Computed values

SnGe2N4 (space group P21/m) by DFT (r2SCAN) -> mass density 5.537 g/cc, average nearest-neighbor distance ⟨dNN⟩ 1.862 angstrom, cell length a 8.267 angstrom, b lattice parameter 3.187 angstrom, unit-cell parameter c 8.340 angstrom, angle between the a and c axes of the conventional cell 119.1 deg
rhombohedral Mg2AsI (space group R3m) by DFT-PBEsol (remark: doubtful) -> static relative permittivity 10
In3Se2S (space group Cm), sheet, 2 layers by PET-OMat-S+D3(BJ) (machine-learned potential) -> cleavage energy Ecl 0.3 J m-2
TiPI (space group P3m1) by PBE+D3(BJ) -> cell length a 3.646 angstrom, unit-cell parameter c 5.965 angstrom
rhombohedral RbLaCl4 (space group R-3m) by PBE+D3(BJ) (remark: without LO-TO splitting) -> ω_max(Γ) 244 cm-1
orthorhombic SnPtTe4(110) slab (space group Imma), 5.7 Å thick film by DFT-PBEsol -> average nearest-neighbor distance ⟨dNN⟩ 2.636 angstrom, height difference between the highest and lowest nuclei in the film 4.314 angstrom, minimum distance between any two atoms 2.572 angstrom
orthorhombic ordered Hf0.5Ti0.5Si (space group Pmc21) by DFT-PBE -> cell length a 3.720 angstrom, b lattice parameter 5.145 angstrom, unit-cell parameter c 6.752 angstrom, mass density 7.260 g/cc, average nearest-neighbor distance ⟨dNN⟩ 2.538 angstrom, minimum distance between any two atoms 2.433 angstrom
monoclinic ordered W0.5Mo0.5SSe (space group Cm), 2D sheet, 3-layer-thick film by PBE+D3(BJ) (remark: doubtful) -> electron affinity (EA) 4.1 eV
sillimanite (Al2SiO5), neutral Al monovacancy (VAl) (4-fold site), supercell size: 32 atoms by HSE06+D3(BJ) -> calculated width of the largest electronic gap close to EF 4.052 eV, calculated HOMO-LUMO gap 2.377 eV, total spin magnetic moment of the cell 3 μB, maximum local spin moment 0.742 μB [expt.: undoped Al2SiO5 (Pnma): band gap 9.1 eV (single crystal, XPS valence edge plus core-level electron energy loss onset)]
CoFe, (110) surface slab, ~12 Å thick, outermost Fe replaced by Pt by DFT (LDA) -> magnetic moment per atom 1.7 μB per atom
tetragonal tungsten disilicide (space group I4/mmm), Ta replacing W (TaW), site fraction 1/9 by DFT-PBEsol -> substitution energy -0.2 eV
trigonal TaVNbN3 (space group P3) by DFT-PBE -> V/N 11 A^3/atom
β-indium monoselenide (space group P63/mmc), 2D sheet, 1-layer by PBE+D3(BJ) -> electron affinity (EA) 4.4 eV [expt.: InSe (layered, R3m): electron affinity 4.45 eV (few layers)]
trigonal Al4N3P (space group P3m1), C replacing N (CN) (site 3 of 3), 16.7% C doping by rSCAN -> electronic density of states near the Fermi level (within about 0.4 eV) 0.101 states/eV per atom
FeSi-type manganese monosilicide(001) slab, 6.8 Å thick film by DFT-PBEsol -> E_vac − EF 4.4 eV
InGa2P3 (space group I-4m2), neutral H interstitial, 30-atom cell, from the pure elements by DFT (LDA) (remark: doubtful: it includes the strain energy of another functional's geometry) -> E_f 1.4 eV
tetragonal Hf3CN2(110) slab (space group I4/mmm), 9.2 Å thick film by DFT (r2SCAN) -> calculated band gap Eg 0.0 eV
trigonal Pb2SnS2Se(11-20) slab (space group P3m1), 6.4 Å thick film by DFT-PBE -> E_vac − E_VBM 4.4 eV
GeSb2Te4 (space group R3m), sheet, 2 layers by LAK (remark: doubtful) -> E_vac − E_VBM 4.0 eV
hexagonal ordered InSe0.5S0.5 (space group P63mc), 2D sheet, 2-layer-thick film by HSE06@PBE -> calculated band gap Eg 1.9 eV
MoSeTe (space group P-3m1), sheet, 4 layers by PBE+D2 -> cleavage energy Ecl 0.5 J m-2
orthorhombic SnSi2CGe2 (space group Imm2) by PET-MAD-S 1.6 (machine-learned potential) -> GH 61.10 GPa, aggregate Young's modulus Y (VRH) 150.1 GPa
CsCl-type rubidium iodide(110) slab, 12.3 Å thick film by PBEsol+D3 -> E_surf 0.3 J m-2
B20 RuGe (space group P213) by HSE06@PBE (remark: doubtful: the k-points may have missed a band edge, or a crossing of bands) -> calculated width of the largest electronic gap close to EF 0.634 eV, calculated HOMO-LUMO gap 0.634 eV [expt.: band gap 0.15 eV (B20 cubic, ceramic, electrical resistivity)]